compound, space group, case, observed, theory, cell volume per atom [Å³ per atom]
potassium hexafluorostannate, P-3m1, -, -, CHGNet 0.3.0 (machine-learned potential), 16.8
MgB2Br8, P-3m1, -, -, PBEsol+D3, 28.7
cubic strontium stannate, Pm-3m, -, SrSnO3 (Pnma): volume 13.07 Å³/atom (diffraction), r²SCAN, 13.4
TaVO5, P2/m, at 20 GPa, TaVO5 (Pnma) at ambient pressure: volume 16.19 Å³/atom (diffraction), GGA-PBEsol, 10.9
chalcopyrite cadmium germanium arsenide, -, -, -, rev-vdW-DF2, 25.9
TiNb3C3Si, P3m1, -, -, MACE-MPA-0 (machine-learned potential), 12.4
ordered In0.5Al0.5As0.5Sb0.5, Pmm2, at 2 GPa, -, GGA-PBE, 22.8
cubic diamond (carbon), -, -1% (001) biaxial strain, "unstrained C (Fd-3m): volume 5.67 Å³/atom (293 K, diffraction)", AIREBO (force field), 5.5
barium manganite, R3m, +1.5% (0001) biaxial strain, unstrained BaMnO3 (P63/mmc): volume 13.03 Å³/atom (diffraction), GGA-PBEsol, 12.8
hafnium zirconium molybdenum nitride (Hf2ZrMoN4), P3m1, -, -, PET-OMat-S (machine-learned potential), 11.8
In3Tl2AlSb6, C222, -, -, GGA-PBEsol, 34.3
SnGe7Si4, P3m1, -, -, LDA, 21.9